formula & space group & system & measured & theory & remark & result \\
\hline
Cr$_{2}$TaNbO$_{8}$ & #44 & - & - & PBE+U & - & largest atomic spin magnetic moment 2.446 Bohr magnetons \\
NiPS$_{3}$ & #12 & +1% uniaxial strain along [100] & unstrained NiPS3 (monoclinic layered honeycomb, C2/m): ordered moment 1.05 μB (for Ni, quoted from earlier experiment) & DFT (LDA) & - & largest atomic spin magnetic moment 0.895 Bohr magnetons \\
ZnCo$_{4}$O$_{7}$ & #15 & - & - & DFT (r2SCAN) & - & largest atomic spin magnetic moment 2.840 Bohr magnetons \\
Mn$_{2}$AlF$_{9}$ & #15 & - & - & DFT (r2SCAN) & - & largest atomic spin magnetic moment 3.810 Bohr magnetons \\
CuWO$_{4}$ & #2 & +3% biaxial strain in the (010) plane & unstrained CuWO4 (P-1): ordered moment 0.67 μB (for Cu) & hybrid DFT (HSE06) & - & largest atomic spin magnetic moment 0.760 Bohr magnetons \\
CoNiTi2O6 & R3 & +1.5% uniaxial strain along [0001] & - & DFT-PBE & - & largest atomic spin magnetic moment 2.428 Bohr magnetons \\
Y$_{4}$V$_{3}$SnO$_{14}$ & #166 & - & - & PBE+U & - & largest atomic spin magnetic moment 1.020 Bohr magnetons \\
Gd$_{6}$Cu$_{7}$Zn$_{16}$ & #121 & - & - & PBE+U & - & largest atomic spin magnetic moment 6.970 Bohr magnetons \\
Fe$_{2}$MnAlO$_{6}$ & #123 & at 8 GPa & - & hybrid DFT (HSE06) & - & largest atomic spin magnetic moment 3.839 Bohr magnetons \\
Mn2V3O8 & P63mc & - & - & DFT (r2SCAN) & - & largest atomic spin magnetic moment 4.400 Bohr magnetons \\
Mn$_{2}$PCl & #99 & - & - & DFT (r2SCAN) & - & largest atomic spin magnetic moment 3.891 Bohr magnetons \\
NaTiSSe & Pmm2 & +3% biaxial strain in the (001) plane & - & DFT (r2SCAN) & - & largest atomic spin magnetic moment 0.926 Bohr magnetons \\
Ni$_{3}$TeO$_{6}$ & #146 & spins alternating (10-10) planes & Ni3TeO6 (R3): ordered moment 2.03 μB (for Ni, neutron powder diffraction) & DFT (r2SCAN) & - & largest atomic spin magnetic moment 1.642 Bohr magnetons; energy with respect to the ferromagnetically initialized state -7.40 meV per Ni atom \\
MnFePd & #107 & +2.4% shear strain between [001] and [100] & - & DFT-PBE & doubtful: differences from other cells or methods may come from unequal k-meshes, smearings or other settings & largest atomic spin magnetic moment 2.551 Bohr magnetons \\
cubic CoZrF6 & Fm-3m & +2% biaxial strain in the (110) plane & - & r2SCAN+rVV10 & - & largest atomic spin magnetic moment 2.622 Bohr magnetons \\
CuAlSn$_{2}$O$_{6}$ & #25 & - & - & DFT (r2SCAN) & - & largest atomic spin magnetic moment 0.126 Bohr magnetons \\